{"compound": "monoclinic La2 O6 Pt1 Zn1", "space_group": "P21/c", "method": "r²SCAN", "atomic volume [Å³/atom]": 12.6}
{"compound": "Mg5Zn3Ta4O18", "space_group": "P3", "method": "r²SCAN+rVV10", "atomic volume [Å³/atom]": 10.7}
{"compound": "Ag2BaGeSe4", "space_group": "I222", "experiment": "volume = 26.44 Å³/atom (diffraction)", "method": "r²SCAN", "atomic volume [Å³/atom]": 27.1}
{"compound": "Ag7BiO8", "space_group": "Fm-3m", "method": "r²SCAN", "atomic volume [Å³/atom]": 13.1}
{"compound": "tetragonal Ge1 Sb1 Ti1", "space_group": "P4/nmm", "experiment": "volume = 18.76 Å³/atom (295 K, diffraction)", "method": "r²SCAN", "atomic volume [Å³/atom]": 18.8}
{"compound": "LaNiIrH2", "space_group": "P-6m2", "method": "r²SCAN", "atomic volume [Å³/atom]": 12.6}
{"compound": "trigonal As2 F18 Na3 Sb1", "space_group": "P312", "method": "r²SCAN", "atomic volume [Å³/atom]": 13.7}
{"compound": "NaAg3S2", "space_group": "Fd-3m", "experiment": "volume = 19.66 Å³/atom (diffraction)", "method": "r²SCAN", "atomic volume [Å³/atom]": 19.9}
{"compound": "Cs3As5O9", "space_group": "P31m", "experiment": "volume = 21.95 Å³/atom (diffraction)", "method": "r²SCAN+rVV10", "atomic volume [Å³/atom]": 21.7}
{"compound": "monoclinic I3 Ir1 La1 Y2", "space_group": "P21/m", "method": "r²SCAN+rVV10", "atomic volume [Å³/atom]": 33.0}
{"compound": "CaAl2Si2-type BaCd2As2", "method": "r²SCAN+rVV10", "atomic volume [Å³/atom]": 27.2}
{"compound": "orthorhombic Cu2 K1 S4 V1", "space_group": "Ama2", "method": "r²SCAN+rVV10", "atomic volume [Å³/atom]": 21.4}
{"compound": "rhombohedral As2 S2 Ta1", "space_group": "R3m", "method": "r²SCAN+D3", "atomic volume [Å³/atom]": 20.6}
{"compound": "tetragonal Cd1 S2 Zn1", "space_group": "I-42d", "method": "r²SCAN", "atomic volume [Å³/atom]": 22.3}
{"compound": "monoclinic O11 S2 V2", "space_group": "P21/c", "experiment": "volume = 13.47 Å³/atom (diffraction)", "method": "r²SCAN", "atomic volume [Å³/atom]": 13.7}
{"compound": "orthorhombic Al1 Ba4 Ge3", "space_group": "Pmm2", "method": "r²SCAN", "atomic volume [Å³/atom]": 34.3}
{"compound": "cubic Cd1 In1 Rh2", "space_group": "Fm-3m", "method": "r²SCAN", "atomic volume [Å³/atom]": 16.3}
{"compound": "monoclinic Cs1 Ga1 S3", "space_group": "Cc", "method": "r²SCAN", "atomic volume [Å³/atom]": 30.4}
{"compound": "tetragonal Li5 Mg1 Si2", "space_group": "P-4m2", "method": "r²SCAN", "atomic volume [Å³/atom]": 15.3}
{"compound": "La3Ir2C2Br2", "space_group": "Immm", "method": "r²SCAN+rVV10", "atomic volume [Å³/atom]": 22.4}
{"compound": "TlZnMoO4(OH)", "space_group": "P212121", "method": "r²SCAN", "atomic volume [Å³/atom]": 13.9}
{"compound": "LiBeB2N3", "space_group": "Cm", "method": "r²SCAN", "atomic volume [Å³/atom]": 9.5}
{"compound": "rhombohedral Pd1 Sb6", "space_group": "R-3", "system": "no spin", "method": "r²SCAN", "atomic volume [Å³/atom]": 26.6}
{"compound": "La5Mg", "space_group": "C2/m", "method": "r²SCAN", "atomic volume [Å³/atom]": 34.4}
{"compound": "CsBr4Cl", "space_group": "P21/m", "method": "r²SCAN+rVV10", "atomic volume [Å³/atom]": 34.6}
{"compound": "tetragonal strontium niobium oxynitride (SrNbO2N)", "space_group": "I4cm", "method": "r²SCAN+rVV10", "atomic volume [Å³/atom]": 13.2}
{"compound": "trigonal Bi2 Mg1 Pb1 Te5", "space_group": "P3m1", "method": "r²SCAN", "atomic volume [Å³/atom]": 33.9}
{"compound": "tetragonal Ge1 Li2 Pb1 S4", "space_group": "P4122", "method": "r²SCAN", "atomic volume [Å³/atom]": 19.3}
{"compound": "orthorhombic Ba3 Nb16 O23", "space_group": "Cmmm", "method": "r²SCAN", "atomic volume [Å³/atom]": 13.0}
{"compound": "tetragonal H5 Na2 Rh1", "space_group": "P4/mmm", "method": "r²SCAN", "atomic volume [Å³/atom]": 11.4}
{"compound": "Li4AgI", "space_group": "R-3m", "method": "r²SCAN+rVV10", "atomic volume [Å³/atom]": 20.5}
{"compound": "KGa2", "space_group": "Imma", "method": "r²SCAN", "atomic volume [Å³/atom]": 24.3}